- ordered InSe<sub>0.5</sub>S<sub>0.5</sub> (R3m, #160), free-standing 2D crystal, 2 layers: PBE+D3(BJ) (remark: doubtful) VBM depth below vacuum 6.02 eV
- ordered Sb<sub>2</sub>Se<sub>1.5</sub>Te<sub>1.5</sub>, P dopant on a Se site (PSe) (site 3 of 3) in a sheet, 1 in 6: DFT-PBE (remark: doubtful) work function φ 5.02 eV
- Pt2NCl (P-4m2), Te substituting for Cl, 1 in 8: DFT-PBEsol (remark: doubtful) ⟨d<sub>NN</sub>⟩ (dopant site, 4-fold coordination) 2.528 Å
- NiCoFe<sub>2</sub> (Pmmm, #47), (110) slab, 4.0 Å film: DFT-PBEsol D(E) averaged from about 0.2 eV below to about 0.2 eV above E<sub>F</sub> 1.019 states/eV per atom, spin polarisation in the vicinity of the Fermi level -60.28 %, maximum spin magnetic moment on a single atom 2.765 μB
- ordered Ba<sub>0.5</sub>Sr<sub>1.5</sub>CaMoO<sub>6</sub> (P-4m2, #115): DFT-PBE (remark: doubtful: the cell and its end members may not have kept one structure) E<sub>mix</sub> (ref. Ba<sub>2</sub>CaMoO<sub>6</sub> and Sr<sub>2</sub>CaMoO<sub>6</sub>, both Fm-3m) 0.930 meV per atom
- Al<sub>2</sub>GaP<sub>3</sub> (P3m1, #156): PET-MAD-S 1.6+D3(BJ) (machine-learned potential) heat of formation -0.65 eV atom⁻¹
- zinc-blende gallium antimonide: PBE+D3(BJ) volume 28.8 A^3/atom
- Ge3SSeTe (Cm): PET-OMAD-S (machine-learned potential) volume 22.7 A^3/atom
- Mo2SSe2Te (P3m1), neutral Se-on-S antisite, 24-atom cell: DFT (LDA) calculated largest energy gap near the Fermi level 0.427 eV, calculated HOMO-LUMO gap 0.427 eV
- AlTaTiC (P-3m1, #164), neutral missing C atom (VC) (next to 6 Ta), 32-atom cell, from the pure elements: SevenNet-l3i5 (machine-learned potential) energy of formation 1.93 eV
- manganese sulfide (Fm-3m, #225): DFT (LDA) (remark: not the ground state) volume 14.1 A^3/atom; vs measured: volume 17.82 Å³/atom (diffraction)
- ordered Mg<sub>0.5</sub>Zn<sub>4.5</sub>SnO<sub>6</sub> (P31m, #157): MACE-MPA-0 (machine-learned potential) heat of formation -1.53 eV atom⁻¹
- B19 PtTi (Pmma, #51): MACE-MPA-0 (machine-learned potential) heat of formation -0.93 eV atom⁻¹
- wurtzite MgTe (P63mc), (11-20) surface, 16.0 Å film: PW91 calculated direct gap E<sub>g</sub>,dir 2.601 eV; vs measured: bulk MgTe (β, wurtzite, P63mc): band gap 3.49 eV (direct)
- Pt<sub>2</sub>GeCO<sub>2</sub> (Pc, #7), (010) slab, 10.8 Å film: DFT-PBEsol calculated band gap 0.51 eV
- magnesium metasilicate (C2/m, #12): SevenNet-l3i5 (machine-learned potential) (remark: without LO-TO splitting) maximum zone-center phonon frequency (no LO-TO splitting) 1009 cm^-1; vs measured: MgSiO3 (R-3): highest zone-centre phonon 802 cm⁻¹ (powder, 293 K, Raman spectroscopy)